First-principles data

1. monoclinic Pt2GaSe5F (Pm): r2SCAN+rVV10 atomic volume 22.1 Å³ per atom
2. TiNbMn4 (P63mc): DFT (r2SCAN) atomic volume 14.4 Å³ per atom
3. orthorhombic AgFeO(SeO3) (Pbca): r2SCAN+U+rVV10 mass density 5.98 g/cm³, decomposition energy (negative if stable) 47 meV atom⁻¹
4. AlOsO4 (C2/m): DFT (r2SCAN) shear modulus μ 127 GPa, elastic modulus 322 GPa
5. orthorhombic Sn2IrO6 (Pmn2_1): r2SCAN+rVV10 (remark: the magnetic order is undecided) total magnetic moment per atom 0.07 Bohr magnetons per atom
6. monoclinic niobium triselenide (P2_1/m): r2SCAN+rVV10 mass density 6.30 g/cm³, decomposition energy (negative if stable) -23 meV atom⁻¹, cohesive energy of the solid 4.52 eV atom⁻¹, DOS at E_F 0.17 per eV per atom; vs observed: NbSe3 (monoclinic, Pm): density = 6.406 g/cm³
7. tetragonal CoZn (P4/mmm): DFT (r2SCAN) ΔH_f 0.01 eV atom⁻¹
8. orthorhombic NiPd2O3 (Pnma): DFT (r2SCAN) atomic volume 11.7 Å³ per atom
9. tetragonal KMgP (P4/nmm): r2SCAN+rVV10 shear modulus μ 22 GPa, elastic modulus 56 GPa
10. triclinic LaBiRuO5 (P-1), treated as non-magnetic: r2SCAN+rVV10 atomic volume 13.3 Å³ per atom
11. Bi2Zn2Mn3In4Te7Se (Pmm2): r2SCAN+rVV10 (remark: the magnetic order is undecided) maximum on-site magnetic moment 4.36 μB, magnetisation μ_0M 0.00 T, energy gain of the FM state over the most stable alternative spin configuration -72.8 meV per magnetic atom
12. NaCuHfS3 (Cmcm): hybrid DFT (HSE06) calculated VBM–CBM gap 1.57 eV; vs observed: NaCuHfS3 (Pnma): band gap = 1.5 eV (powder, diffuse reflectance)
13. cubic Fe11Co2Pt3 (Pm-3m), (221) facet: DFT (r2SCAN) E_surf 2.39 J/m2
14. HfGeF8 (P6222): r2SCAN+rVV10 mass density 4.88 g/cm³, decomposition energy (negative if stable) 37 meV atom⁻¹, cohesive energy of the solid 5.09 eV atom⁻¹
15. beta-lead(IV) oxide (P4_2/mnm): the relaxation of a second structure type (r2SCAN) shift in the uncorrected DFT energy gap on conversion to the CaF₂-type polymorph 0.00 eV, volume change on transformation to the fluorite structure -11.1 %
16. monoclinic GeBN2Cl (P2_1): r2SCAN+rVV10 calculated VBM–CBM gap 4.17 eV